Computed values

Formula & Space group & System & Method & Result & experimental value \\
\hline
hafnium silicon telluride & I4/mmm, #139 & - & r2SCAN+D4 & E_f -0.73 eV/atom & - \\
LuN & Fm-3m & - & HSE06 & calculated smallest direct gap 1.63 eV; calculated band gap in the presence of spin-orbit coupling 0.84 eV; density 11.66 g/cm³; formation energy with respect to competing phases -668 meV/atom & smallest direct gap = 1.6 eV (optical interband edge), band gap = 1.55 eV (rock-salt), density = 11.52 g/cm³ (X-ray density) \\
CaV2O4 & P2/c & - & r2SCAN+U & bulk modulus B 133 GPa & - \\
Ta2VO6 & P42/mnm & u: 4.0, double counting: following, bands: r2scan, kelvin: 600, wavelength: 633 & r2SCAN+DMFT at 600 K with U = 4 eV and no U on the anions & PM-phase bandgap Eg in the DMFT calculation of optical spectra 1.7 eV; R(633 nm) from DMFT 21 %; absorption coefficient at a wavelength of 633 nm from dynamical mean-field theory 3.8 per μm; E(α = 5 μm⁻¹) in DMFT (insulator) 2.0 eV; solar-weighted absorptance of the 200-nm-thick insulator film from dynamical mean-field theory 36 % & - \\
tetratitanium heptoxide & C2/m, #12 & - & r2SCAN & calculated band-gap energy 0.00 eV & Ti4O7 (phase not stated): optical gap = 0.25 eV (low-temperature phase, absorption onset near 5 um, optical absorption onset) \\
Mg4HgCd2ZnSb16 & I222, #23 & temperature: 600, bands: hse06, carriers: holes, doping: 19 & phonons at Γ and the response to a field (r2SCAN+rVV10) & ε_static as supplied to AMSET 23.1; effective POP energy 10 meV & - \\
Ca6HfO8 & Fm-3m & - & r2SCAN & bulk modulus B 109 GPa & - \\
Cr2AlB2 & Cmmm & (061) surface & r2SCAN & surface formation energy 2.42 J m⁻² & - \\
Tl2MgSnTe4 & I-42m, #121 & temperature: 300 & r2SCAN+rVV10 & lattice thermal conductivity along the c axis at 300 K (BTE, r2SCAN) 0.57 W m-1 K-1 & - \\
MgAl2SiAs4 & I-42m, #121 & - & r2SCAN & modulus of rigidity 39 GPa; Young's modulus of elasticity 98 GPa & - \\
LuRh2In & Fm-3m & - & r2SCAN & bulk modulus B 154 GPa & - \\
(010)-oriented Ca2Ga2O5 surface & Ima2, #46 & - & r2SCAN & surface formation energy 1.27 J m⁻² & - \\
Hg2As3P & P2_12_12_1, #19 & temperature: 600, bands: hse06, carriers: holes, doping: 19 & r2SCAN's bands fitted to HSE06's (with spin-orbit coupling) & bandgap of the input band structure (HSE06 with SOC) 0.83 eV & - \\
Cu3Cd2Zn & P6_3/mmc, #194 & - & r2SCAN, quasi-harmonic to first order & direction-averaged linear expansion coefficient αL(300 K) computed with the r2SCAN functional 18.7 ×10⁻⁶ K⁻¹; Grüneisen γ (300 K, r²SCAN) 2.21; r2SCAN thermal pressure coefficient at 300 K 6.07 MPa/K & - \\
Be3P2 & Pmma & - & r2SCAN+rVV10 & E_f -0.26 eV/atom & - \\
PtGe2 & Pnnm & (001) surface & r2SCAN & electron work function 4.71 eV & - \\
Ba2PtSi & Cmcm, #63 & - & r2SCAN & magnetization M 0.00 μB/atom & - \\
triclinic thallium antimony sulfide & - & - & DD-r2SCANH with spin-orbit coupling & calculated band-gap energy 2.19 eV & band gap = 1.67 eV (direct) \\
FeBe7GaB & R-3m & - & PBEsol & atomic volume 8.5 Å3/atom & - \\
BiAuO2 & P2_1/m, #11 & - & r2SCAN & bulk modulus B 62 GPa & - \\
WMoO6 & Pc, #7 & temperature: 300 & Boltzmann equation in r2SCAN & direction-averaged lattice contribution to the thermal conductivity at 300 K from Boltzmann transport theory at the r2SCAN level 6.21 W m-1 K-1; smallest principal value of the lattice thermal conductivity tensor at 300 K from the Boltzmann transport equation with r²SCAN 4.83 W m-1 K-1; max/min LTC anisotropy at 300 K (DFT-r2SCAN + BTE) 1.78; mean relative phonon linewidth at 300 K (BTE, r2SCAN) 1.78 %; proportion of κL due to wave-like phonon tunnelling at 300 K (Boltzmann equation, r2SCAN) 7.51 % & - \\
Sc3ZnB5 & Cmcm, #63 & spin-orbit: if heavy & r2SCAN & ρph(300 K) along the best-conducting direction (r2SCAN, SOC-corrected where applicable) 12.28 uOhm cm; ρ_max/ρ_min over directions (r2SCAN, SOC-corrected where applicable) 7.96; Ziman resistivity ρe-ph at T = 77 K (r²SCAN plus SOC correction, if any) 0.78 uOhm cm; temperature coefficient of resistivity (TCR) due to electron-phonon scattering at 300 K 0.536 % per K; Drude relaxation time at 300 K (r2SCAN, with any spin-orbit correction) 20.0 fs; bare plasma frequency from the r2SCAN functional, after any correction for spin-orbit effects 3.44 eV & - \\
UNbO5 & Pbcm, #57 & - & r2SCAN & E_f -3.22 eV/atom & - \\
Nb4SnTe & P4mm & - & linear response in r2SCAN & λ 0.77 & - \\
arsenic telluride & Pnn2, #34 & - & HSE06 & calculated band-gap energy 1.04 eV & As2Te3 (amorphous): optical gap = 0.87 eV \\
Ba3GaN3 & P63/m & - & Meep, on r2SCAN with the gap of HSE06 & wire-grid polarisation extinction ratio for 193 nm light 32.9 dB; WGP transmittance at 193 nm 29 % & - \\
ScGeO & P4/nmm, #129 & - & r2SCAN & line resistivity at 8 nm linewidth and 300 K (square cross-section, r2SCAN with any spin-orbit coupling correction) 18.7 uOhm cm; Drude relaxation time at 300 K (r2SCAN, with any spin-orbit correction) 8.8 fs; resistivity due to phonon scattering at 77 K, calculated with Ziman's formula 1.97 uOhm cm; bare plasma frequency from the r2SCAN functional, after any correction for spin-orbit effects 6.59 eV; (1/ρ)(dρ/dT) of the phonon-limited resistivity at 300 K in r2SCAN with any SOC correction 0.364 % per K; ρ_max/ρ_min over directions (r2SCAN, SOC-corrected where applicable) 70.63 & - \\
In6Ga & Pbcm, #57 & - & r2SCAN & width of the energy window where the principal components of Re ε differ in sign 0.00 eV; C*ab 0.0; L* 96; CIELAB a* 0.00; color coordinate b* 0.0; minimum principal-axis plasma energy ħω_p,min 5.26 eV & - \\
Ti3S4 & P-3m1, #164 & - & r2SCAN & Fermi velocity (RMS average) 1.80 10⁵ m/s; ħω_p,a 2.15 eV; plasma frequency along the b axis 2.15 eV; plasma energy along the c direction 2.22 eV; average in-plane plasma frequency (r2SCAN) 2.15 eV & - \\
GeTeS2 & Pbcm, #57 & - & r2SCAN+rVV10, from the optical spectrum & conduction-electron plasma energy 4.17 eV & - \\
dititanium oxide & P4_2/mnm, #136 & - & r2SCAN & magnetization M 0.00 μB/atom & - \\
HfCoAl2 & Cmcm, #63 & - & r2SCAN & E_f -0.52 eV/atom & - \\